Computed values

When monoclinic BNS₂Y₄ (P2/m) is calculated with rev-vdW-DF2, the V/N is 18.8 A^3/atom.
When tetragonal AgCu₄ (I4/m) is calculated with PET-OMAD-S (machine-learned potential), the minimum optical phonon frequency ω_min at the Γ point (imaginary modes negative) is 132.1 cm-1.
We ran optB88-vdW on cubic rubidium hexafluorotantalate (RbTaF₆) (Fm-3m) (-1% uniaxial strain along [001]) and found that its calculated energy band gap is 6.64 eV.
When orthorhombic BaZn (Cmcm) is calculated with HSE06, the DOS within ~0.4 eV of E_F is 0.757 states/eV per atom.
When orthorhombic Co₄Ge₄Zr₃ (Immm) is calculated with r2SCAN (remark: without LO-TO splitting), the top zone-centre optical mode is 298 cm-1.
When CdZn3Se2Te2 (Pm) is calculated with DD-r2SCANH, the calculated energy band gap is 1.81 eV.
We ran HSE06 on cubic F₆In₂MnZn (Fm-3m) (-2% biaxial strain in the (110) plane) (remark: without LO-TO splitting) and found that its top zone-centre optical mode is 480 cm-1.
We ran MS0 on tetragonal Cu₆GaHf (P4/mmm) and found that its DOS within ~0.2 eV of E_F is 0.490 states/eV per atom.
When rhombohedral BLaN₂ (R-3m) (-1.5% biaxial strain in the (10-10) plane) is calculated with PET-MAD-S 1.6 (machine-learned potential), the V/N is 16.4 A^3/atom. Experimentally, unstrained BLaN2 (P-1) has a volume of 12.64 Å³/atom (diffraction).
We ran r2SCAN on wurtzite beryllium oxide (P6₃mc) (+2% uniaxial strain along [11-20]) and found that its mean ε_trans is -0.380 %.
When rhombohedral AsCsTe₂ (R3m) is calculated with PBEsol, the calculated energy band gap is 0.76 eV.
When RbAgSc2S4 (P-6m2) is calculated with r2SCAN, the formation energy is -1.71 eV per atom.
When monoclinic Hf₂PtS₂Se₂Te₂ (Cm) is calculated with r2SCAN+D3(BJ), the ΔE_mix vs. Cm Hf₂PtSe₄Te₂ and Cm Hf₂PtS₄Te₂ is -8.889 meV per atom.
We ran r2SCAN on tetragonal CuPt₂Y (P4/mmm) and found that its minimum optical phonon frequency ω_min at the Γ point (imaginary modes negative) is 98.04 cm-1, its phonon-limited in-plane resistivity ρ_ab at 300 K is 9.154 μΩ cm, its ρ_c (phonon-limited, 300 K) is 6.580 μΩ cm, its electron-phonon mass enhancement parameter λ is 0.102 and its electronic mean free path at T = 300 K is 39.29 nm.
When In4C3 (R-3m) is calculated with LDA, the formation energy is 1.05 eV per atom.
We ran HSEsol on Ir2AlGa (Fm-3m) and found that its V/N is 13.3 A^3/atom.
We ran v2-sregTM on tetragonal C₅Si₄Ti (I-4) and found that its average electron effective mass is 0.89 m_0.
We ran EV93 on orthorhombic AsPSr₂Zn (Cmc2₁) and found that its reciprocal of the direction-averaged inverse hole effective mass is 0.368 m_0.
When WVIr2 (P4/mmm) is calculated with HSE06, the calculated energy band gap is 0.00 eV.
We ran PBEsol on rutile molybdenum dioxide and found that its net spin moment is 0.62 μB per atom.
When monoclinic titanium(IV) nitride (Ti₃N₄) (C2/m) is calculated with LDA, the bulk modulus B_0 is 240 GPa. Experiment gives Ti3N4 (I-43d) a bulk modulus of 290 GPa (X-ray P-V equation of state in a diamond anvil cell).
When orthorhombic Cu₅Pd₃ (Cmmm) (+2.4% uniaxial strain along [001]) is calculated with MEAM (force field), the strain energy per atom is 1.593 meV per atom and the σ_uniaxial (tensile > 0) is 1.760 GPa.
When tetragonal Cs₂GeHgSe₄ (I-42m) (-3.6% uniaxial strain along [110], other dimensions held) is calculated with PBEsol, the calculated minimum direct band gap is 1.608 eV.
When orthorhombic ClLiO₂ (Cmcm) (at 1 GPa) is calculated with DD-r2SCANH, the calculated minimum direct band gap is 7.571 eV.
When ScZnInO4 (Imma) is calculated with GW (G0W0@PBE), the calculated minimum direct band gap is 3.901 eV.
We ran r2SCAN on TlIO3 (R3m) and found that its ε_∞ (isotropic average) is 4.277, its static refractive index n(0) averaged over directions is 2.068 and its Δn (n_e − n_o) is -0.159. In experiments on TlIO3 (phase not stated), the refractive index is 2.04 (at 532 nm, in the basal plane, 298 K).
When SrZnO2 (R-3m) (at 6 GPa) is calculated with PBEsol+D3(BJ)+U, the calculated energy band gap is 2.40 eV. In the lab, SrZnO2 (Pnma) shows a band gap of 3.95 eV (nanostructure, optical absorption edge).
We ran r2SCAN on tetragonal lead scandium niobate (Pb₂ScNbO₆) (P4/mmm) (remark: without LO-TO splitting) and found that its top zone-centre optical mode is 751 cm-1.
We ran r2SCAN on Zn2Ge2P2SbAs (P1) (+1.6% biaxial strain in the (001) plane) and found that its strain energy per atom is 3.983 meV per atom and its mean in-plane stress (negative in compression) is 1.732 GPa.
When In4AlAs2Sb3 (Cm) is calculated with r2SCAN, the average distance from In to its 4 nearest neighbors is 2.756 Å.
When monoclinic AgCsLi₂S₄Sn₂ (Cm) is calculated with MACE-MPA-0 (machine-learned potential), the shear modulus (VRH average) is 4.78 GPa, the modulus of elasticity (Hill average) is 11.88 GPa, the isotropic Poisson ratio (VRH) is 0.242, the polycrystalline longitudinal sound velocity is 2.109 km s⁻¹, the aggregate shear-wave velocity V_S is 1.230 km s⁻¹ and the Debye characteristic temperature from elastic data is 127.1 K.
When GaAlAs2Sb4 (Cm) is calculated with r2SCAN, the DOS within ~0.2 eV of E_F is 0.193 states/eV per atom.